DFT results

At the RPBE level, a sheet of rhombohedral CrCl3 (2 layers) shows a net moment of 0.75 μB/atom.
According to revPBE, the (111) face of L12 Fe3Pt (4.2 Å film) has a net moment of 2.29 μB/atom.
At the DFT-PBE level, the (100) face of TiFeB2 (Pmn21) (7.5 Å film) (remark: not the ground state) shows a net moment of 0.22 μB/atom.
At the DFT-HSE06 level, TiVO4 (Cmmm) shows a net moment of 0.17 μB/atom.
According to revPBE, TiBiRu2O6 (R3) has a net moment of 0.07 μB/atom.
At the DFT-PBE level, the (110) face of TiCrN2 (P4/mmm) (8.3 Å film) shows a net moment of 0.68 μB/atom.
According to DFT-r2SCAN, the (001) face of TiAu2 (I4/mmm) (4.2 Å film) has a net moment of 0.53 μB/atom.
According to DFT-PBE, the (11-20) face of IrCo (R-3m) (8.0 Å film) (remark: not the ground state) has a net moment of 0.94 μB/atom.
According to DFT (LDA), the (11-20) surface of hexagonal FeTe (P63/mmc) (8.0 Å film) has a net moment of 0.70 μB/atom.
According to DFT-PBEsol, fct CoPt has a net moment of 1.10 μB/atom. Measurements on CoPt (P4/mmm) find a net moment of 1.2 μB/atom.
According to DFT (LDA), Cu2AlInSn2O8 (C2/m) has a net moment of 0.00 μB/atom.
At the DFT-PBE level, the (101) face of SrCo2As2 (I4/mmm) (11.3 Å film) shows a net moment of 0.00 μB/atom.